At the hybrid DFT (HSE06) level, AuScSr2O6 [Fm-3m, #225] (at 6 GPa) shows an average volume per atom of 12.5 Å3/atom.
According to DFT (r2SCAN), NiCo2Mo3Si3 [P3m1, #156] has an average volume per atom of 14.1 Å3/atom.
At the PET-OMAD-S (machine-learned potential) level, InCdLiTe2Se [Cm, #8] shows an average volume per atom of 30.5 Å3/atom.
At the DFT-PBEsol level, Al9NiMoTa [R3, #146] (at 20 GPa) shows an average volume per atom of 13.3 Å3/atom.
At the r2SCAN+rVV10 level, C12H12F12 [P-1, #2] shows an average volume per atom of 9.1 Å3/atom. In experiments on it, the volume is 10.16 Å³/atom (293 K, diffraction).
At the TM level, Cu2Au3Ba [P6/mmm, #191] shows an average volume per atom of 19.3 Å3/atom.
At the DFT-PBEsol level, AlZnNi4Ti2 [P-3m1, #164] (-2.4% uniaxial strain along [1-100]) shows an average volume per atom of 12.7 Å3/atom.
According to PET-OMAD-S (machine-learned potential), Cd6S5Se [R3m, #160] has an average volume per atom of 25.3 Å3/atom.
According to SevenNet-l3i5 (machine-learned potential), Mg2TeSO8 [P-4m2, #115] has an average volume per atom of 23.5 Å3/atom.
According to SevenNet-0 (machine-learned potential), Ti6C5O [C2/m, #12] has an average volume per atom of 10.1 Å3/atom.
At the EAM (force field) level, Cu2NiCo3 [P4mm, #99] shows an average volume per atom of 11.3 Å3/atom.
At the hybrid DFT (HSE06) level, Co2Mg2Ge [P4/mbm, #127] (remark: doubtful) shows an average volume per atom of 15.9 Å3/atom.
According to DFT (r2SCAN), SnCoMg2 [P63/mmc, #194] has an average volume per atom of 18.0 Å3/atom.
At the BEEF-vdW level, Al5Ag2Ti [I4/mmm, #139] shows an average volume per atom of 16.5 Å3/atom.
According to vdW-DF-cx, AlAgRhTi [I-4m2, #119] has an average volume per atom of 15.2 Å3/atom.
According to DFT (r2SCAN), Nb2Ti2C3 [R-3m, #166] has an average volume per atom of 12.1 Å3/atom.
According to DFT-PBEsol, Ru3Mn [Pmmn, #59] (+1.2% biaxial strain in the (001) plane) has an average volume per atom of 12.8 Å3/atom.
At the r2SCAN-L level, Sn3TlY12 [P4/mmm, #123] shows an average volume per atom of 28.2 Å3/atom.
According to SevenNet-0 (machine-learned potential), Cu2HPSe4 [P1, #1] has an average volume per atom of 20.0 Å3/atom.
According to DFT-PBEsol, In2AgMnTe4 [I-42m, #121] (-3% biaxial strain in the (001) plane) has an average volume per atom of 32.4 Å3/atom.
According to PET-OMat-S (machine-learned potential), WRu4Ag3 [I4/mmm] has an average volume per atom of 15.4 Å3/atom.
According to r2SCAN+D3(BJ), C16H4F6P2Se2 [P-1] has an average volume per atom of 12.7 Å3/atom.
At the DFT (r2SCAN) level, Ge3SeTe2 [Pmmn] (+1.2% uniaxial strain along [100]) shows an average volume per atom of 26.0 Å3/atom.
At the DFT-PBEsol level, TiMgCdSe4 [I-4, #82] shows an average volume per atom of 26.5 Å3/atom.
At the r2SCAN+rVV10 level, Pb5H10N2Te2 [C2/c, #15] (at 6 GPa) shows an average volume per atom of 14.8 Å3/atom.
At the CHGNet 0.3.0 (machine-learned potential) level, AlCu6Ti5 [Immm, #71] (+1.6% biaxial strain in the (010) plane) shows an average volume per atom of 14.3 Å3/atom.
According to rev-vdW-DF2, PdSiS2Te [C2/m, #12] has an average volume per atom of 23.4 Å3/atom.
At the hybrid DFT (HSE06) level, GaInS3 [P61, #169] shows an average volume per atom of 24.1 Å3/atom.
According to DFT-PBEsol, Pt5Au3 [R-3m] has an average volume per atom of 15.7 Å3/atom.
According to HSE06+D3, tetradymite-type Bi2Te2Se [R-3m] has an average volume per atom of 32.6 Å3/atom.
At the r2SCAN+rVV10 level, FeGeO2 [Cm, #8] shows an average volume per atom of 12.0 Å3/atom.
According to DFT (r2SCAN), In3Li [Pm-3m, #221] has an average volume per atom of 22.9 Å3/atom.